Calculated properties

When monoclinic SrLaAgSe3 in C2/m (biaxially strained by +1.5% in the (010) plane) is calculated with HSE06, the theoretical E_g^dir is 1.750 eV, the strain energy per atom is 3.506 meV/atom and the ⟨σ_∥⟩ (tension positive) is 1.234 GPa.
When trigonal HfVPb3S10 in P3m1 is calculated with rev-vdW-DF2, the theoretical VBM–CBM gap is 0.0 eV.
When Mg4Pt2PdIn in R-3m (on the lattice of Mg4Pt2PdAg) is calculated with PBEsol, the theoretical VBM–CBM gap is 0.0 eV.
When triclinic C16H11BrO in P1 is calculated with PBEsol0, the theoretical E_g^dir is 3.828 eV.
We ran MACE-MPA-0 (machine-learned potential) on orthorhombic Sr2BiPO6 in Cmc21 and found that its E_f is -2.7 eV/atom.
We ran r2SCAN on delta′-dititanium nitride in I41/amd (biaxially strained by +2.25% in the (110) plane) and found that its average volume per atom is 13 Å3/atom. In the lab, unstrained Ti2N (I41/amd) shows a volume of 12.58 Å³/atom (diffraction).
When orthorhombic Ti3MoCo2Si3 in Amm2 (biaxially strained by +2% in the (001) plane) is calculated with r2SCAN+rVV10, the near-Fermi-level density of states (DOS, window half-width ≈ 0.2 eV) is 0.582 states/eV per atom.
When Cs2RhI5 in P4/mmm is calculated with AM05 (remark: doubtful: it includes the strain energy of another functional's geometry), the E_f is -0.9 eV/atom.
When Ga7AlAs2Sb6 in Pm is calculated with PET-OMAD-S+D3(BJ) (machine-learned potential), the θ_D from the mean sound velocity is 255.1 K.
When rhombohedral NaCdF3 in R3c (ε_[11-20] = -2%, uniaxial) is calculated with HSE06, the strong-absorption onset (α = 10 μm⁻¹) is 6.970 eV, the 589 nm reflectivity is 2.508 %, the n(589 nm) is 1.376, the 589 nm extinction coefficient is 0.000, the n(193 nm) is 1.572 and the 193 nm extinction coefficient is 0.026.
When chalcopyrite copper gallium telluride (ε_[110] = +0.5%, uniaxial) is calculated with HSE06, the average volume per atom is 28 Å3/atom.
We ran HISS on cubic SrAg5 in F-43m and found that its near-Fermi-level density of states (DOS, window half-width ≈ 0.2 eV) is 0.388 states/eV per atom, its Voigt–Reuss–Hill shear modulus is 14.02 GPa, its VRH Young's modulus is 38.99 GPa, its C11 is 75.10 GPa, its C12 is 51.18 GPa and its C44 is 15.60 GPa.